Mg2Cu3Sb (P-3m1) by HISS+SOC -> volume 16.6 Å³/atom
MgTi5 (P-6m2) by PET-OMAD-S (machine-learned potential) -> volume 17.4 Å³/atom
tetragonal TiSi (P4/mmm) by rev-vdW-DF2 -> volume 14.4 Å³/atom
tetragonal In3WTi4 (P4/mmm) by r²SCAN -> volume 18.3 Å³/atom
monoclinic AuGeTe4 (C2/m) by r²SCAN -> volume 27.0 Å³/atom
Pt2SSe2Te (P3m1) by rVV10 -> volume 22.2 Å³/atom
cristobalite-type AlPO4 (I-4), -1% biaxial strain in the (001) plane by HSE -> volume 15.7 Å³/atom; vs experimental value: unstrained AlPO4 (P3121): volume = 12.86 Å³/atom (diffraction)
monoclinic AsNS2F6 (C2/m), at 1.5 GPa by PET-OMat-S+D3(BJ) (machine-learned potential) -> volume 14.8 Å³/atom
triclinic ZrTeSe2S2 (P-1) by rVV10 -> volume 25.9 Å³/atom
tetragonal CdPbSe2 (P4/nmm) by HSE -> volume 26.5 Å³/atom
monoclinic GaIn2Y6P3 (C2/m) by HSE -> volume 25.7 Å³/atom
BiAlPAs (P-4m2) by r²SCAN -> volume 27.5 Å³/atom